Simulation summary

At the PET-OMat-S (machine-learned potential) level, SnHfGe₂ (R3m) shows a shear modulus (Hill average) of 8.82 GPa, a Young's modulus (Hill average) of 25.06 GPa, an elastic constant C11 of 63.99 GPa, an elastic constant C12 of 41.45 GPa, an elastic constant C13 of 45.96 GPa and an elastic constant C33 of 81.73 GPa.
At the GGA-PBEsol level, LaGe₂TaO₆ (P4/mmm) shows a volume of 15.3 Å³ per atom.
According to r²SCAN, Ba₂SrSn₃O₉ (P4/mmm) has a density of 6.863 g/cm³, a mean distance to the nearest neighbour of 2.219 Å, a lattice constant a of 4.113 Å, a lattice constant c of 12.34 Å and a mean distance from the Sn site to its 6 nearest neighbours of 2.056 Å.
At the optB88-vdW level, Sn₂PF (Pmn2₁) shows an electron effective mass of 0.25 electron masses.
At the PET-OMat-S (machine-learned potential) level, TiCrWN3 (P3m1) (at 6 GPa) shows a volume of 9.3 Å³ per atom.
According to rev-vdW-DF2, SnCdO₂ (P4mm) (at a pressure of 2 GPa) has a volume of 17.9 Å³ per atom.
According to GGA-PBE, InAsO₄ (P3₁21) has a calculated smallest direct gap of 2.585 eV.
At the GGA-PBE level, TiSiO₄ (R3̄m) (at a pressure of 4 GPa) shows a lattice constant a of 5.385 Å, a lattice constant c of 28.50 Å, a density of 1.948 g/cm³, a mean distance to the nearest neighbour of 1.681 Å, a shortest distance from Ti to its first shell of neighbours of 1.764 Å and a longest distance from Ti to its first shell of neighbours of 1.811 Å.
According to r²SCAN, SnGeS₃Se (P1) ((001)-plane biaxial strain: +1.5%) has a calculated band gap of 2.37 eV.
According to PBE+D3(BJ), MoSSe (P6̄m2) ((0001)-plane biaxial strain: +1.6%) has an energy relative to the unstrained cell of 6.844 meV/atom and a mean in-plane stress, positive in tension of 3.795 GPa.
According to LDA, NbSnMo₂S₈ (P6̄m2) (remark: doubtful: it includes the strain energy of another functional's geometry) has a formation energy of -0.80 eV per atom.
According to PBE0, cubic GeTe (Fm3̄m) has a calculated band gap of 1.09 eV. When GeTe (R3m) is measured, the optical gap is 0.8 eV (crystalline, approximate absorption edge, probably Burstein-shifted above the true gap).
At the GGA-PBE level, schiavinatoite (BNbO₄) shows a calculated smallest direct gap of 2.647 eV.
According to PET-OMAD-S (machine-learned potential), Ti₂MoAl (Fm3̄m) (remark: without LO-TO splitting) has a highest zone-center phonon of 343 cm⁻¹.
According to LDA, MoO2 (Pbcn) (at 5 GPa) (remark: doubtful: it includes the strain energy of another functional's geometry) has an enthalpy relative to the rutile structure of -264.8 meV/atom.
At the SevenNet-l3i5 (machine-learned potential) level, Li₄TiS₃O (Cmc2₁) shows a formation energy of -1.55 eV per atom.
According to GGA-PBEsol, YScGa₂N₄ (R3̄m) has a formation energy of -1.00 eV per atom.
At the LDA level, BiScO₃ (P4mm) (remark: doubtful: it includes the strain energy of another functional's geometry) shows a formation energy of -2.60 eV per atom.
At the r²SCAN level, K₆CTe (P6̄m2) (in the K₆CSe lattice) (remark: doubtful) shows a density of states within about 0.2 eV of the Fermi level of 0.326 states/eV per atom.
At the GGA-PBEsol level, Ba₂ZnTeO₆ (Fm3̄m) ((001) biaxial strain, ε∥ = +2%, ε⊥ = 0) shows a lowest optical phonon at the zone centre (negative if imaginary) of 76.77 cm⁻¹.
According to GGA-PBEsol, a two-dimensional crystal of SnPtSe₄ (under an in-plane biaxial strain of +0.5%) has a lowest optical phonon at the zone centre (negative if imaginary) of 78.08 cm⁻¹.
According to PET-MAD-S 1.6 (machine-learned potential), Cs₂Pb₂Cl₃Br₃ (P4̄m2) has a volume of 39.3 Å³ per atom.
According to LDA+U, LiCr₂InF₈ (I422) has a largest spin moment on one atom of 3.772 μB.
According to GGA-PBEsol, α-Co (P6₃/mmc) (at a pressure of 6 GPa) has a volume of 10.1 Å³ per atom. Experiment gives Co (P63/mmc) at ambient pressure a volume of 11.08 Å³/atom (diffraction).
At the PBE+D3(BJ) level, InGa₂Al₂Sb₅ (Imm2) ((100)-plane biaxial strain: -1%) shows an energy relative to the unstrained cell of 1.877 meV/atom and a mean in-plane stress, positive in tension of -1.058 GPa.
At the PET-OMat-S (machine-learned potential) level, CuGaSi (F4̄3m) shows a lowest optical phonon at the zone centre (negative if imaginary) of 111.8 cm⁻¹.
According to GGA-PBE, hexagonal CdTe (uniaxially strained by -1.5% along [0001]) has a mean transverse strain of 0.422 %.
According to GGA-PBEsol, In₂NAs (P3m1) has a lattice constant a of 3.864 Å, a lattice constant c of 6.578 Å, a density of 6.220 g/cm³, a mean distance to the nearest neighbour of 2.290 Å, a shortest distance from As to its first shell of neighbours of 2.543 Å and a longest distance from As to its first shell of neighbours of 2.655 Å.
According to GGA-PBE, Ti₃AlO₆ (R3) (remark: doubtful: it includes the strain energy of another functional's geometry) has a formation energy of -2.89 eV per atom.
At the HSE06@PBE level, ferroelectric NaNO₂ shows a calculated smallest direct gap of 4.601 eV. Experiment gives NaNO2 (Imm2) an optical gap of 3.14 eV (293.15 K, optical absorption edge).
At the LDA level, Sn (Imma) (remark: doubtful: it includes the strain energy of another functional's geometry) shows an energy relative to the Pm-3m structure of -56.90 meV/atom.
According to GGA-PBEsol, Zn2SSe (F-43m) (remark: doubtful: it includes the strain energy of another functional's geometry) has a formation energy of -0.72 eV per atom.